DFT results

We ran DFT (PBE) on CaMgNH in I41md (+1.5% biaxial strain in the (100) plane) and found that its unit-cell parameter c is 10.27 Å, its ρ<sub>calc</sub> is 2.371 g/cm³, its average nearest-neighbor distance is 2.227 Å, its d<sub>min</sub>(Ca–first shell) is 2.308 Å, its first-shell Ca bond distance (max.) is 2.749 Å and its (100) out-of-plane strain is -0.674 %. We ran DFT (PBE) on Sr2CuWO6 in I4/m (+1.5% uniaxial strain along [100]) and found that its unit-cell parameter c is 8.523 Å, its ρ<sub>calc</sub> is 6.691 g/cm³, its average nearest-neighbor distance is 2.087 Å, its d<sub>min</sub>(Cu–first shell) is 2.015 Å, its first-shell Cu bond distance (max.) is 2.024 Å and its mean ε<sub>trans</sub> is -0.682 %. In experiments on unstrained Sr2CuWO6 (I4/m), a = 5.429, c = 8.415 Å (diffraction). When tetragonal AuAlS<sub>2</sub> in P4/mmm ((010) in-plane biaxial strain of +0.5%) is calculated with rev-vdW-DF2, the unit-cell parameter c is 5.142 Å, the ρ<sub>calc</sub> is 6.802 g/cm³, the average nearest-neighbor distance is 2.571 Å, the d<sub>min</sub>(Au–first shell) is 2.571 Å, the first-shell Au bond distance (max.) is 2.615 Å and the (010) out-of-plane strain is -0.502 %. We ran DFT (PBE) on rhombohedral MnCo in R-3m ([11-20] axis strained uniaxially by -2%) and found that its unit-cell parameter c is 12.15 Å, its ρ<sub>calc</sub> is 9.080 g/cm³, its average nearest-neighbor distance is 2.403 Å, its d<sub>min</sub>(Co–first shell) is 2.403 Å, its first-shell Co bond distance (max.) is 2.467 Å and its mean ε<sub>trans</sub> is 0.513 %. When trigonal BiGaSe<sub>2</sub>Te in P3m1 is calculated with r²SCAN+D3(BJ) (remark: doubtful), the unit-cell parameter c is 29.02 Å. We ran DFT (r2SCAN) on rhombohedral Ga<sub>7</sub>Te<sub>10</sub> in R32 ([1-100] axis strained uniaxially by -1.2%) and found that its unit-cell parameter c is 18.06 Å, its ρ<sub>calc</sub> is 5.335 g/cm³, its average nearest-neighbor distance is 2.604 Å, its d<sub>min</sub>(Te–first shell) is 2.562 Å, its first-shell Te bond distance (max.) is 2.686 Å and its mean ε<sub>trans</sub> is 0.213 %. Experiment gives unstrained Ga7Te10 (R32) a = 14.323, c = 17.855 Å (diffraction). We ran DFT (PBE) on SnGe4 in R3m (-1.2% biaxial strain in the (010) plane) and found that its unit-cell parameter c is 50.80 Å, its ρ<sub>calc</sub> is 5.250 g/cm³, its average nearest-neighbor distance is 2.512 Å, its d<sub>min</sub>(Ge–first shell) is 2.470 Å, its first-shell Ge bond distance (max.) is 2.664 Å and its (010) out-of-plane strain is 0.700 %. When V2H in I41/amd (+2% biaxial strain in the (100) plane) is calculated with DFT (PBE), the unit-cell parameter c is 6.828 Å, the ρ<sub>calc</sub> is 5.770 g/cm³, the average nearest-neighbor distance is 1.834 Å, the d<sub>min</sub>(H–first shell) is 1.833 Å, the first-shell H bond distance (max.) is 1.835 Å and the (100) out-of-plane strain is -1.637 %. Experiment gives unstrained V2H (β1, tetragonal, I41/amd) a = 6.001, c = 6.619 Å. We ran PBE+D3(BJ) on Fe3SeTe2 in P4mm (-1.5% uniaxial strain along [100]) and found that its unit-cell parameter c is 18.28 Å, its ρ<sub>calc</sub> is 7.220 g/cm³, its average nearest-neighbor distance is 2.467 Å, its d<sub>min</sub>(Te–first shell) is 2.556 Å, its first-shell Te bond distance (max.) is 2.577 Å and its mean ε<sub>trans</sub> is 0.594 %. We ran DFT (PBEsol) on TiS in P63/mmc (-1.5% uniaxial strain along [11-20]) and found that its unit-cell parameter c is 6.435 Å, its ρ<sub>calc</sub> is 4.675 g/cm³, its average nearest-neighbor distance is 2.444 Å, its d<sub>min</sub>(Ti–first shell) is 2.444 Å, its first-shell Ti bond distance (max.) is 2.452 Å and its mean ε<sub>trans</sub> is 0.404 %. When unstrained TiS (NiAs type, P63/mmc) is measured, a = 3.299, c = 6.38 Å. When unstrained TiS (hexagonal, P63/mmc) is measured, the density is 4.46 g/cm³ (theoretical density). When tetragonal Yb<sub>2</sub>SO in P4/mmm is calculated with DFT (PBE), the unit-cell parameter c is 5.273 Å, the ρ<sub>calc</sub> is 9.041 g/cm³ and the first-shell O bond distance (max.) is 2.636 Å. We ran rev-vdW-DF2 on hexagonal BN ([1-100] axis strained uniaxially by +1.5%) and found that its unit-cell parameter c is 6.553 Å, its ρ<sub>calc</sub> is 2.279 g/cm³, its average nearest-neighbor distance is 1.454 Å, its d<sub>min</sub>(N–first shell) is 1.454 Å, its first-shell N bond distance (max.) is 1.466 Å and its mean ε<sub>trans</sub> is -0.122 %. Experiment gives unstrained BN (hexagonal, P63/mmc) a = 2.5, c = 6.65 Å and a density of 2.27 g/cm³ (ceramic, sintered). When SiO2 in P6222 (+0.8% biaxial strain in the (10-10) plane) is calculated with DFT (PBE), the unit-cell parameter c is 5.633 Å, the ρ<sub>calc</sub> is 2.353 g/cm³, the average nearest-neighbor distance is 1.626 Å, the d<sub>min</sub>(Si–first shell) is 1.625 Å, the first-shell Si bond distance (max.) is 1.628 Å and the (10-10) out-of-plane strain is -0.816 %. In the lab, unstrained SiO2 (β-quartz (high temperature), P6222) shows a = 4.999, c = 5.457 Å (high-temperature phase). In the lab, unstrained SiO2 (β-quartz, P6222) shows a density of 2.53 g/cm³ (high-temperature form). We ran DFT (PBEsol) on Sr2BiTaO6 in Amm2 (remark: doubtful) and found that its unit-cell parameter c is 6.619 Å. When tetragonal La<sub>2</sub>ReO<sub>5</sub> in I4/m ([110] axis strained uniaxially by -0.5%) is calculated with DFT (PBEsol), the unit-cell parameter c is 5.970 Å, the ρ<sub>calc</sub> is 7.678 g/cm³, the average nearest-neighbor distance is 2.102 Å, the d<sub>min</sub>(O–first shell) is 1.929 Å, the first-shell O bond distance (max.) is 2.393 Å and the mean ε<sub>trans</sub> is 0.171 %. We ran PBE+D3(BJ) on rhombohedral PbSiP<sub>2</sub> in R3m ((0001) in-plane biaxial strain of -1.6%) (remark: doubtful) and found that its unit-cell parameter c is 25.34 Å. When TaTi4C5 in I4/mmm (+0.8% biaxial strain in the (100) plane) is calculated with DFT (PBE), the unit-cell parameter c is 21.96 Å, the ρ<sub>calc</sub> is 6.808 g/cm³, the average nearest-neighbor distance is 2.165 Å, the d<sub>min</sub>(Ti–first shell) is 2.136 Å, the first-shell Ti bond distance (max.) is 2.264 Å and the (100) out-of-plane strain is -0.434 %. We ran DFT (PBE) on rhombohedral In<sub>2</sub>NAs in R3m ((11-20) in-plane biaxial strain of -0.5%) and found that its unit-cell parameter c is 19.91 Å, its ρ<sub>calc</sub> is 5.966 g/cm³, its average nearest-neighbor distance is 2.316 Å, its d<sub>min</sub>(In–first shell) is 2.181 Å, its first-shell In bond distance (max.) is 2.341 Å and its (11-20) out-of-plane strain is 0.444 %. When ZnO in P63/mmc is calculated with PBE+D3(BJ) (remark: doubtful), the unit-cell parameter c is 6.041 Å. When hexagonal MnSe in P6<sub>3</sub>/mmc is calculated with DFT (PBEsol) (remark: not the ground state; doubtful), the unit-cell parameter c is 5.627 Å and the average nearest-neighbor distance is 2.584 Å. When tetragonal ThRh<sub>2</sub>Si<sub>2</sub> in I4/mmm ((100) in-plane biaxial strain of +1.2%) is calculated with DFT (r2SCAN), the unit-cell parameter c is 10.24 Å, the ρ<sub>calc</sub> is 9.497 g/cm³, the average nearest-neighbor distance is 2.567 Å, the d<sub>min</sub>(Si–first shell) is 2.417 Å, the first-shell Si bond distance (max.) is 2.511 Å and the (100) out-of-plane strain is -1.062 %. We ran DFT (PBE) on CuPt-ordered In<sub>0.5</sub>Ga<sub>0.5</sub>P ((10-10) in-plane biaxial strain of -3.6%) and found that its unit-cell parameter c is 19.21 Å, its ρ<sub>calc</sub> is 4.545 g/cm³, its average nearest-neighbor distance is 2.387 Å, its d<sub>min</sub>(Ga–first shell) is 2.327 Å, its first-shell Ga bond distance (max.) is 2.459 Å and its (10-10) out-of-plane strain is 2.553 %. When Zn6AlBi in R-3m, no. 166 is calculated with DFT (PBE) (remark: doubtful), the unit-cell parameter c is 27.52 Å. When rhombohedral ordered Cd<sub>0.2</sub>Hg<sub>0.2</sub>Zn<sub>0.6</sub>S in R3m ((11-20) in-plane biaxial strain of -2.25%) is calculated with DFT (PBEsol), the unit-cell parameter c is 47.57 Å, the ρ<sub>calc</sub> is 5.288 g/cm³, the average nearest-neighbor distance is 2.351 Å, the d<sub>min</sub>(Zn–first shell) is 2.292 Å, the first-shell Zn bond distance (max.) is 2.365 Å and the (11-20) out-of-plane strain is 2.451 %.